DFT results

HSE06 gives Ti₅Al₂ [No. 12] (at a pressure of 6 GPa) a density of states within about 0.2 eV of the Fermi level of 0.567 states/eV per atom.
In experiments on BaSi2 (P-3m1) at ambient pressure, the volume is 25.20 Å³/atom (diffraction). r2SCAN gives trigonal BaSi2 [P-3m1] (at 0.5 GPa) a volume of 25.3 Å³/atom.